Calculated properties

gamma-trititanium pentoxide (C2/c) by GFN1-xTB (tight binding) → theoretical E_g 0.00 eV; vs lab value: Ti3O5 (C2/m): band gap 0.14 eV
Mg3Cd2ZnS6 (P-4m2) by HSEsol → CBM effective mass 0.22 m0
HoTeH (P-6m2) by PBEsol+SOC (remark: not the ground state) → magnetization M 1.26 μB/atom
ScRuC2 (P4/nmm) by HSE06 hybrid DFT → theoretical E_g 0.00 eV
Ca2FeO3Br (P4/nmm) by r2SCAN+D3(BJ) (remark: not the ground state) → a-axis length 3.825 Å, lattice parameter c 14.68 Å, ρ 4.080 g/cm^3, mean nearest-neighbor separation 2.187 Å; vs lab value: a = 3.844, c = 14.178 Å
IrNi7 (Fm-3m), uniaxial [001] strain of +1.5% by PBEsol+DMFT → long-time d-shell moment in the paramagnet (maximum over sites) 0.465 μB, max. instantaneous d moment 1.050 μB, mass enhancement m*/m 1.972
Hg3Be5S7Se (P3m1) by HSE06 hybrid DFT → theoretical smallest direct gap 1.329 eV, hole effective mass (harmonic mean over directions) 0.702 m0
Ta2MnOs (P4/mmm) by PBEsol+SOC → magnetization M 0.06 μB/atom
Ba2Ag2Pd2Sb3 (I-4m2) by DFT (PBEsol) (remark: without LO-TO splitting) → highest optical phonon frequency at Γ 199 1/cm
Ga3In3P2Sb4 (Cm) by PET-OMat-S (machine-learned potential) → atomic volume 29.7 A^3/atom
yttrium arsenate (I41/amd) by r2SCAN meta-GGA → minimum optical phonon frequency ω_min at the Γ point (imaginary modes negative) -665.0 1/cm
PdPt2AsTe (P21/m) by HSE06 hybrid DFT → theoretical E_g 0.00 eV
Y4Rh3Pt (P4/mmm) by MACE-MPA-0 (machine-learned potential) → atomic volume 20.6 A^3/atom
ZrIr (Pmma) by DFT (PBEsol) → mean density of states in a window of roughly ±0.4 eV centred on E_F 0.711 states/eV per atom
RuCuAl2 (Imm2) by DFT (PBEsol) → atomic volume 13.5 A^3/atom
Sr2GeO4 (P21/c) by r2SCAN meta-GGA → formation enthalpy -2.78 eV/atom
C8H8N2O2 (C2/c), under an applied pressure of 4.5 GPa by BLYP+D3(BJ) → CBM effective mass 1.51 m0
IGZO (R3m) by DFT (PBEsol) (remark: doubtful) → hole effective mass (harmonic mean over directions) 1.014 m0
Fe6CoPt2Ni (P4mm), at 2.5 GPa by DFT (PBEsol) → mean density of states in a window of roughly ±0.2 eV centred on E_F 0.856 states/eV per atom, electron spin polarization in an energy window around E_F -44.05 %, largest single-site spin moment (m_max) 2.882 μB
C18H10Cl2O2S2 (P-1), uniaxial [100] strain of +0.75% by HSE06+D3 → theoretical E_g 2.07 eV; vs lab value: unstrained C18H10Cl2O2S2 (P-1): optical gap 2.08 eV (295 K, optical spectroscopy)
C18F12 (C2/c) by DFT-LDA → atomic volume 11.0 A^3/atom
Mn3Ge (Pm-3m), ↑↑↓ by HSE06 hybrid DFT → magnetization M 0.45 μB/atom; vs lab value: Mn3Ge (D0_22, I4/mmm): saturation moment per atom 0.23 μB (298 K, composition Mn3.4Ge)
Y8C2BiPb3 (Amm2) by r2SCAN meta-GGA → theoretical E_g 0.00 eV
LaPdZn (Pnma), +1% uniaxial strain along [001] by SevenNet-l3i5 (machine-learned potential) (remark: doubtful: it relaxed to a cell whose proportions differ from the given one's by over 8%) → atomic volume 22.0 A^3/atom